DFT results

[WC] tetragonal SnGeSi4 (space group I-4m2), +2.4% shear, axes [110] and [001]: calculated direct gap Eg,dir = 0.194 eV
[LDA] MgAl4As4Se (space group R3m): calculated direct gap Eg,dir = 1.625 eV
[HSE06+D3(BJ)] orthorhombic MoWS4 (space group Amm2): calculated direct gap Eg,dir = 2.166 eV; vs expt.: Mo0.5W0.5S2 (alloy, 2H, P63/mmc): smallest direct gap = 1.94 eV (80 K, reflectance spectroscopy)
[LAK] wolframite NbInO4: calculated direct gap Eg,dir = 4.124 eV
[HSE06] tetragonal ScAg2BO4 (space group I-4), with the lattice vectors of Ag2AlBO4: calculated direct gap Eg,dir = 2.899 eV
[PBEsol] Al3B3P4As2 (space group P3m1) (remark: doubtful: the gap is so narrow that the bands may be crossed or inverted): calculated direct gap Eg,dir = 0.605 eV
[HSE12] RbNaMgO2 (space group C2/c), at 5 GPa: calculated direct gap Eg,dir = 5.174 eV
[HSE06] SiGe (space group Pmma), at 1 GPa: calculated direct gap Eg,dir = 1.177 eV
[PBEsol] tetragonal Al4P2BiSb (space group P-4m2): calculated direct gap Eg,dir = 0.288 eV
[optB88-vdW] K2Sn2Se5S (space group P1): calculated direct gap Eg,dir = 1.250 eV
[MS0] VInO4-V, (100) biaxial strain, ε = +1.5%: calculated direct gap Eg,dir = 2.031 eV
[rVV10] monoclinic GaInS3 (space group P21/m), with the lattice vectors of InGaSe3: calculated direct gap Eg,dir = 0.724 eV; vs expt.: unstrained GaInS3 (P61): band gap = 2.73 eV (imaging spectroscopic ellipsometry)
[HSEsol] monoclinic Sb2SSeTe (space group P21/m), (010) biaxial strain, ε = +1%: calculated direct gap Eg,dir = 0.679 eV
[RS-DDH+SOC] monoclinic GaInAt6 (space group C2): calculated direct gap Eg,dir = 0.873 eV
[HSE06] orthorhombic AlIn3As2Sb2 (space group Pmm2): calculated direct gap Eg,dir = 0.401 eV
[TPSSh] orthorhombic Bi2O2Se (space group Immm): calculated direct gap Eg,dir = 1.808 eV
[HSE06] tetragonal YSbV2O8 (space group I-4m2): calculated direct gap Eg,dir = 3.728 eV, directional harmonic mean hole mass ⟨1/mh*⟩⁻¹ = 1.560 m0
[MGGAC] monoclinic LuLaSi2O7 (space group C2), with the lattice vectors of YLuSi2O7: calculated direct gap Eg,dir = 5.835 eV
[HISS] orthorhombic Au2Tl2Se3S (space group Amm2) (remark: doubtful): calculated direct gap Eg,dir = 1.517 eV
[B1WC] InAl2P2As (space group Cm): calculated direct gap Eg,dir = 2.455 eV
[DD-PBE0] rhombohedral CaNa2GeCl6 (space group R3), (0001) biaxial strain, ε = -1.5%: calculated direct gap Eg,dir = 6.331 eV
[PBEsol] tetragonal CuPS3 (space group P42/mnm), at a pressure of 6 GPa: calculated direct gap Eg,dir = 1.034 eV; vs expt.: CuPS3 (P42/mnm) at ambient pressure: band gap = 2.2 eV (298 K, UV-vis diffuse reflectance)
[HSE06] tetragonal MgSrO2 (space group P4/nmm), with the lattice vectors of BaMgO2: calculated direct gap Eg,dir = 4.357 eV
[HSE06] MgY4Se7 (space group Cm), +2% uniaxial strain along [010]: calculated direct gap Eg,dir = 1.954 eV